Simulation summary

Compound, Symmetry, Case, Theory, Remark, Result, experimental value
RbKH₂Cl₄, I422, -, HSE06+BSE, -, refractive index at λ = 589 nm from the Bethe–Salpeter equation 1.768, -
ZrTi2TaN4, P2/m, -, r²SCAN, -, lattice constant a 5.344 Å; cell length b 3.090 Å; lattice parameter c 5.350 Å; volumetric mass density 8.447 g/cc; average nearest-neighbour interatomic distance 2.155 Å; lattice parameter β (conventional cell) 109.4 degrees, -
LaInSi, P6₃/mmc, -, HSE06, -, atomic volume 25.1 Å^3/atom, -
Ca2HgZnSe4, R3m, on the lattice of Ca2HgZnS4, PBEsol, without LO-TO splitting, ω_max(Γ) 312 cm^-1, -
Mg₂GeO₄, P3̄m1, -, SevenNet-l3i5 (machine-learned potential), -, Voigt–Reuss–Hill shear modulus 59.18 GPa; VRH Young's modulus 150.2 GPa; C11 162.2 GPa; C12 69.37 GPa; C13 57.67 GPa; C33 310.2 GPa, "Mg2GeO4 (spinel, Fd-3m): shear modulus 110 GPa (single crystal, 298 K)"
HfZrAg₁₀, I4/mmm, -, rev-vdW-DF2, doubtful: it includes the strain energy of another functional's geometry, formation energy from the elements 0.00 eV per atom, -
SnO2, Ama2, -, HSE06, -, theoretical E_gap 3.97 eV, "SnO2 (rutile, P42/mnm): band gap 3.59 eV (direct forbidden)"
SrCa2Tl2As4, C2/m, -, TM, -, density of electronic states g(E) within roughly 0.2 eV on either side of the Fermi level 0.057 states/eV per atom, -
Na2Mg2PAs, P4mm, -, HSE06, -, average electron effective mass 0.19 m₀, -
1T-SiTe2, P-3m1, -2% uniaxial strain along [11-20], rVV10, without LO-TO splitting, ω_max(Γ) 265 cm^-1, -
Ca₂BiSbO₆, R3̄, -, r²SCAN, -, atomic volume 14.1 Å^3/atom, -
Al₄Sb₃P, P4̄3m, -, r²SCAN, -, formation energy from the elements -0.34 eV per atom, -
ErMnFe4, F-43m, -, PBEsol, -, atomic volume 13.1 Å^3/atom, -
Ti3W3Si4, Amm2, -, PET-OMAD-S (machine-learned potential), -, bulk modulus K 199 GPa, -
half-Heusler MgCuSn, -, -, r²SCAN, -, atomic volume 19.7 Å^3/atom, volume 20.09 Å³/atom (diffraction)
Sc₃NiCu₂, Cmmm, ε_biax = +3% in the (001) plane, r2SCAN+rVV10, -, atomic volume 16.8 Å^3/atom, -